Benchmark for ScAl3C3 (P63/mmc)

### Lattice constant c
| source | value | notes |
|---|---|---|
| PBEsol | 16.64 Å | calculated |
| PBE | 16.78 Å | calculated |
| r2SCAN | 16.72 Å | calculated |
| measured | 16.776 Å | - |

### Volume
| source | value | notes |
|---|---|---|
| CHGNet 0.3.0 (machine-learned potential) | 11.73 Å³/atom | calculated |
| LDA | 11.09 Å³/atom | calculated |
| PBE | 11.73 Å³/atom | calculated |
| r2SCAN+rVV10 | 11.54 Å³/atom | calculated |
| HSE12s | 11.45 Å³/atom | calculated |
| PET-MAD-S 1.6 (machine-learned potential) | 11.62 Å³/atom | calculated |
| PET-OMAD-S (machine-learned potential) | 11.51 Å³/atom | calculated |
| r2SCAN | 11.58 Å³/atom | calculated |
| r2SCANh | 11.53 Å³/atom | calculated |
| BLYP | 12.2 Å³/atom | calculated |
| MACE-MPA-0 (machine-learned potential) | 11.6 Å³/atom | calculated |
| HSE06 | 11.52 Å³/atom | calculated |
| PET-OMat-S (machine-learned potential) | 11.72 Å³/atom | calculated |
| PBEsol | 11.52 Å³/atom | calculated |
| measured | 11.68 Å³/atom | diffraction |

### Lattice constant a
| source | value | notes |
|---|---|---|
| PBEsol | 3.345 Å | calculated |
| r2SCAN | 3.346 Å | calculated |
| PBE | 3.361 Å | calculated |
| measured | 3.355 Å | diffraction |